r²SCAN+rVV10 gives CsTa(PO4)2 (space group P21/m) a formation energy from the elements of -2.69 eV per atom.
time-dependent r²SCAN predicts that alpha-Si3N4 (space group P31c, trigonal) has a position of the main maximum of −Im(1/ε) in TD-DFT of 24.1 eV.
r²SCAN+rVV10 gives LiAtCl6 (space group R-3) a net magnetic moment μ of 0.00 Bohr magnetons per atom.
r²SCAN+rVV10 gives RbCuO (space group Pnma) an average volume per atom of 22.1 A^3/atom. As measured, RbCuO (I4/m) has a volume of 22.12 Å³/atom (diffraction).